First-principles data

- Si (space group Pm-3m), -2% biaxial strain in the (111) plane: PET-OMAD-S (machine-learned potential) energy relative to the unstrained cell 3.178 meV/atom, mean in-plane stress, positive in tension -1.581 GPa
- ordered W₀.₅Mo₀.₅S₂ (space group No. 51): optB88-vdW formation energy -1.06 eV per atom
- TaSiCSn (space group Pmm2), at 20 GPa: PET-OMat-S (machine-learned potential) volume 15.0 Å³ per atom
- alpha-cristobalite-like carbon dioxide (space group No. 92): SevenNet-l3i5 (machine-learned potential) formation energy -0.80 eV per atom
- Ga₂AlPAs₂ (space group No. 119), (100) plane strained biaxially by -3.6%, remaining dimensions unchanged: GFN1-xTB (tight binding) energy relative to the unstrained cell 30.72 meV/atom, mean in-plane stress, positive in tension -6.583 GPa
- TaWMo₂Si₈ (space group No. 119), +3% biaxial strain parallel to (001): PBEsol (remark: doubtful: the average over energy may be far from the value at the Fermi level itself, and can even change the other way) density of states within about 0.4 eV of the Fermi level 0.259 states/eV per atom
- α-tin monosulfide: rev-vdW-DF2 lattice constant a 11.35 Å, lattice constant b 4.026 Å, lattice constant c 4.317 Å, density 5.077 g/cm³, mean distance to the nearest neighbour 2.648 Å, shortest distance from S to its first shell of neighbours 2.648 Å [measured: a = 11.19, b = 3.98, c = 4.33 Å (295 K, synchrotron powder XRD, on the paper's own axes), density 5.22 g/cm³ (orthorhombic, 298 K)]
- nickel oxide (NiO) (space group No. 225), (110) plane strained biaxially by +1.6%, remaining dimensions unchanged: LDA (remark: not the ground state) net magnetic moment 0.00 μB per atom
- MgAgHgSn (space group F-43m): PBEsol lattice constant a 6.964 Å, density 8.881 g/cm³, mean distance to the nearest neighbour 3.015 Å
- AuAg₉InSn (space group No. 99): PBE volume 18.9 Å³ per atom
- Pd₃Ir (space group No. 221): PBE (remark: without LO-TO splitting) highest zone-center phonon frequency 217 cm⁻¹
- chalcopyrite beryllium silicon nitride, +1.2% strain applied along the [001] axis: PBE0@PBE calculated smallest direct gap 5.579 eV
- VSnSe₄ (space group No. 156), P = 1.5 GPa: LDA density of states within about 0.2 eV of the Fermi level 0.437 states/eV per atom, spin polarisation near the Fermi level 59.22 %, largest spin moment on one atom 1.165 μB
- Pt3PdGe2Si2 (space group Pm), +0.8% uniaxial strain along [001]: PBEsol calculated band gap 0.00 eV
- In3AlP4 (space group R3m), +2% biaxial strain in the (0001) plane, other dimensions held: GFN1-xTB (tight binding) energy relative to the unstrained cell 9.375 meV/atom, mean in-plane stress, positive in tension 2.853 GPa
- ordered Ga₀.₅Al₀.₅N (space group No. 156): PBE0 calculated band gap 4.94 eV
- CoAlO₃ (space group No. 148), P = 9 GPa: PBE mean electron effective mass 1.79 electron masses
- Ir2Ni6GeSi3 (space group Pm): PBEsol mean distance from the Ir site to its 13 nearest neighbours 2.631 Å
- GeTaCSn (space group No. 25): PBE (remark: without LO-TO splitting) highest zone-center phonon frequency 581 cm⁻¹
- CuNi₂O₄ (space group No. 227), +1.6% biaxial strain parallel to (001): WC net magnetic moment 0.11 μB per atom
- ReO3-type aluminum fluoride: BLYP mean electron effective mass 0.88 electron masses
- Hf4Se3S5 (space group Cm), Cm order with 50% unlike pairs: rev-vdW-DF2 (remark: doubtful: it includes the strain energy of another functional's geometry) formation energy -1.66 eV per atom
- ordered Hg₀.₅Zn₀.₅S (space group No. 156): Stillinger-Weber (force field) volume 22.3 Å³ per atom
- TaV₄CN₄ (space group No. 156): MACE-MPA-0 (machine-learned potential) formation energy -0.79 eV per atom